DFT (PBEsol) predicts that the titanium chromium carbide TiCrC₂ in No. 166 (uniaxial [0001] strain of -3.6%) (remark: without LO-TO splitting) has a top zone-centre optical mode of 743 1/cm.

In experiments on GaAs (P63mc), the highest zone-centre phonon is 267 cm⁻¹ (nanostructure, Raman scattering at room temperature). GFN1-xTB (tight binding) gives 2H-gallium(III) arsenide (uniaxial [11̄00] strain of -0.8%) (remark: without LO-TO splitting) a top zone-centre optical mode of 220 1/cm.

Experiment gives CdP2 (P43212) a highest zone-centre phonon of 465.7 cm⁻¹ (single crystal, infrared reflectance). PET-OMat-S (machine-learned potential) predicts that CdP2 in Pna21 (remark: without LO-TO splitting) has a top zone-centre optical mode of 449 1/cm.

DFT (PBEsol) gives the tantalum niobium silicide TaNbSi₂ in No. 71 (remark: without LO-TO splitting) a top zone-centre optical mode of 402 1/cm.

DFT (PBEsol) predicts that the calcium zirconium titanium oxide Ca₂ZrTiO₆ in No. 225 (remark: without LO-TO splitting) has a top zone-centre optical mode of 886 1/cm.

Experimentally, InP (zinc blende (B3), F-43m) has a highest zone-centre phonon of 306.9 cm⁻¹ (confocal micro-Raman). RPBE predicts that rock-salt InP in Fm-3m (remark: without LO-TO splitting) has a top zone-centre optical mode of 139 1/cm.

MACE-MPA-0 (machine-learned potential) predicts that the copper zinc oxide CuZnO₂ in No. 123 (remark: without LO-TO splitting) has a top zone-centre optical mode of 379 1/cm.

DFT-LDA predicts that BiSbSe₃ in No. 160 (remark: without LO-TO splitting) has a top zone-centre optical mode of 195 1/cm.

SevenNet-0 (machine-learned potential) gives the platinum nickel silicide PtNiSi in No. 216 (remark: without LO-TO splitting) a top zone-centre optical mode of 333 1/cm.

PET-OMat-S+D3(BJ) (machine-learned potential) predicts that Ge₃Si₃N₈ in No. 146 (remark: without LO-TO splitting) has a top zone-centre optical mode of 902 1/cm.

DFT (PBE) predicts that an ultrathin sheet of lead(II) chloride (PbCl₂) (same cell size and shape as PbBr₂) (remark: without LO-TO splitting) has a top zone-centre optical mode of 166 1/cm.

Stillinger-Weber (force field) gives Zn6SeSTe4 in P3 (remark: without LO-TO splitting) a top zone-centre optical mode of 410 1/cm.

Experiment gives BeO (P63mc) a highest zone-centre phonon of 1097 cm⁻¹ (bromellite, Raman). DFT (PBEsol) gives wurtzite beryllia in No. 186 (remark: without LO-TO splitting) a top zone-centre optical mode of 871 1/cm.

PET-MAD-S 1.6 (machine-learned potential) predicts that V2W5N7 in Amm2 (remark: without LO-TO splitting) has a top zone-centre optical mode of 608 1/cm.

SevenNet-0 (machine-learned potential) gives AgZn2InS4 in I-42m (remark: without LO-TO splitting) a top zone-centre optical mode of 293 1/cm.

GFN1-xTB (tight binding) predicts that the tantalum tungsten molybdenum selenide TaW₂MoSe₈ in No. 25 (remark: without LO-TO splitting) has a top zone-centre optical mode of 302 1/cm.

MACE-MPA-0 (machine-learned potential) gives gamma-magnesium silver antimonide (remark: without LO-TO splitting) a top zone-centre optical mode of 150 1/cm.

DFT (PBEsol) predicts that Sr4As2O in I4/mmm (+3% uniaxial strain along [110]) (remark: without LO-TO splitting) has a top zone-centre optical mode of 337 1/cm.

r2SCAN+rVV10 gives stannous oxide (SnO) in No. 31 (remark: without LO-TO splitting) a top zone-centre optical mode of 527 1/cm.

PET-OMat-S (machine-learned potential) predicts that dhcp aluminum (biaxially strained by +2% in the (0001) plane) (remark: without LO-TO splitting) has a top zone-centre optical mode of 300 1/cm.

PET-MAD-S 1.6 (machine-learned potential) gives the Ag-Cu-Al compound Ag₂CuAl in No. 119 (remark: without LO-TO splitting) a top zone-centre optical mode of 229 1/cm.

DFT (PBEsol) gives GeSi₄C₅ in No. 82 (same cell size and shape as SnSi₄C₅) (remark: without LO-TO splitting) a top zone-centre optical mode of 786 1/cm.

DFT (PBE) gives an ultrathin sheet of molybdenum diselenide (MoSe₂) (same cell size and shape as MoS₂) (remark: without LO-TO splitting) a top zone-centre optical mode of 348 1/cm.

In experiments on unstrained ZnO (P63mc), the highest zone-centre phonon is 551.7 cm⁻¹ (single crystal, 10 K, inelastic neutron scattering). Tersoff (force field) gives zinc(II) oxide (ZnO) (uniaxial [112̄0] strain of +0.5%) (remark: without LO-TO splitting) a top zone-centre optical mode of 669 1/cm.